{"formula": "SnPbCs₂Cl₆", "sg": "P4/mmm, no. 123", "xc": "HSE06@PBE", "theoretical direct gap E_g,dir [eV]": 2.132}
{"formula": "SnGe₂N₄", "sg": "Imma, no. 74", "case": "biaxially strained by -0.75% in the (001) plane", "xc": "HSE06@PBE", "theoretical direct gap E_g,dir [eV]": 1.671}
{"formula": "ordered Sn₀.₆₂₅Ge₀.₃₇₅O", "sg": "Cm, no. 8", "case": "at a pressure of 1 GPa", "xc": "HSE06@PBE", "theoretical direct gap E_g,dir [eV]": 2.539}
{"formula": "ordered Ge₀.₅Si₀.₅O₂", "sg": "C2, no. 5", "case": "-4.5% axial strain in the [001] direction", "xc": "HSE06@PBE", "theoretical direct gap E_g,dir [eV]": 6.217}
{"formula": "m-ZrLi₂O₃", "case": "biaxially strained by +3% in the (001) plane", "xc": "HSE06@PBE", "theoretical direct gap E_g,dir [eV]": 5.835, "experiment": "unstrained ZrLi2O3 (C2/c): smallest direct gap 5.5 eV (powder, UV-vis diffuse reflectance)"}
{"formula": "GaInCu₂Te₄", "sg": "I4̄, no. 82", "xc": "DFT-r2SCAN", "theoretical direct gap E_g,dir [eV]": 0.596, "experiment": "GaInCu2Te4 (alloy, I-42d): band gap 1.27 eV (film, optical absorption)"}
{"formula": "CdF₂", "case": "isolated sheet, strained +1% along both in-plane axes", "xc": "WC", "theoretical direct gap E_g,dir [eV]": 3.808}
{"formula": "TiO₂", "sg": "I4₁/amd, no. 141", "case": "at the lattice parameters of HfO₂", "xc": "GW (G0W0@PBE)", "theoretical direct gap E_g,dir [eV]": 3.179, "experiment": "unstrained TiO2 (anatase, I41/amd): smallest direct gap 3.5 eV"}